Mo7SiS16 in Cm / r2SCAN+D4 / formation energy -0.82 eV/atom
NdGaTe2 in Cmcm / r2SCAN+rVV10 / average volume per atom 31.6 Å³ per atom
ICl in P21/c / HSE06 / calculated lowest direct bandgap 2.80 eV / calculated energy gap including spin-orbit interaction 2.60 eV
(010) ZnDyKSe3 surface in Cmcm / r2SCAN+rVV10 (remark: 4f levels left out) / ionization potential 3.41 eV
Cu3Ni2Li in Pmma / r2SCAN+rVV10 / calculated band gap 0.00 eV
K2Y4Cu4Se9 in C2/m / r2SCAN / average volume per atom 23.9 Å³ per atom
(331) W3Ti surface in Fm-3m / r2SCAN / electron work function 4.36 eV
HgAg2GeTeS3 in Cm / QSGW / calculated band gap 1.19 eV
(001) ZnIr2Ca2 surface in Immm / r2SCAN / surface energy σ 0.89 J m⁻²
defect chalcopyrite Ga2ZnS4 / G0W0 with spin-orbit coupling / calculated band gap 3.95 eV
(31-2) HgAgTlSe3 surface in Cm / r2SCAN / surface energy σ 0.23 J m⁻²
usovite (Al2MgCaBa2F14) / r2SCAN+rVV10 / average volume per atom 12.6 Å³ per atom; vs experiment: volume = 12.85 Å³/atom (diffraction)
SrZnIn3 in I4mm, (112) surface / r2SCAN / r2SCAN molecular adsorption energy of NH3 -0.78 eV
(20-21) VNdGe3 surface in P63/mmc / PBEsol / electron work function 3.94 eV
(001) orthorhombic Sr2Ge surface in Pnma / RPBE (remark: on (001), next to Ge and Sr) / E_ads(dissociated H2, adjacent fragments, RPBE) -0.35 eV
(10-1) ReBi16Lu15O48 surface in P1 / r2SCAN (remark: may be polar) / surface energy σ 0.76 J m⁻²
TiMgDy2O6 in P21/c / r2SCAN / average volume per atom 11.2 Å³ per atom
(10-12) TiZr2C3 surface in P-3m1 / r2SCAN / electron work function 4.18 eV
In2MgTe4 in I-4 / derived from HSE06, and from the study of doping limits (r2SCAN, against HSE06's band edges) / width of the Fermi-level window between the doping limits 0.88 eV
Zn4Ir2Pr in I4/mmm / r2SCAN (remark: 4f moments left out) / net magnetic moment μ 0.00 Bohr magnetons per atom
CoMnB in Fmmm / r2SCAN / modulus of rigidity 143 GPa / E 346 GPa
ScSn2 in I41/amd, (116) surface / r2SCAN / surface energy σ 0.80 J m⁻²
Ni2LaSi in Cmcm / r2SCAN / formation energy -0.62 eV/atom
Cu4BiP10 in R3m, (0001) surface / r2SCAN / r2SCAN molecular adsorption energy of CH4 -0.10 eV